DFT results

Calculations on Ba2CaO3 (No. 15) with DFT-PBEsol yield an average volume per atom of 19.8 Å^3/atom.
Calculations on MnTe (Cmc21) (+2.4% biaxial strain in the (100) plane) with DFT-HSE06 yield an average volume per atom of 33.3 Å^3/atom. In the lab, unstrained MnTe (P63/mmc) shows a volume of 25.25 Å³/atom (diffraction).
With PET-OMAD-S (machine-learned potential), we obtain for GePtS3Se (No. 12) an average volume per atom of 20.2 Å^3/atom.
Calculations on NbAu5 (No. 65) (-2.4% [001] uniaxial strain) with MACE-MPA-0 (machine-learned potential) (remark: doubtful: it relaxed to a cell whose proportions differ from the given one's by over 8%) yield an average volume per atom of 18.0 Å^3/atom.
Calculations on magnesium metasilicate (No. 72) with MACE-MPA-0 (machine-learned potential) yield an average volume per atom of 14.4 Å^3/atom. Experiment gives MgSiO3 (Pbca) a volume of 10.39 Å³/atom (diffraction).
Calculations on FrLi3S2 (No. 164) (ε_biax = +2% in the (10-10) plane) with PET-MAD-S 1.6 (machine-learned potential) yield an average volume per atom of 34.2 Å^3/atom.
With OFR2, we obtain for SrCaSn (No. 216) an average volume per atom of 38.1 Å^3/atom. In the lab, SrCaSn (Pnma) shows a volume of 35.12 Å³/atom (diffraction).
Calculations on Gd3GaO (No. 221) (-3.6% [001] uniaxial strain) with DFT-PBEsol (remark: not the ground state) yield an average volume per atom of 20.3 Å^3/atom.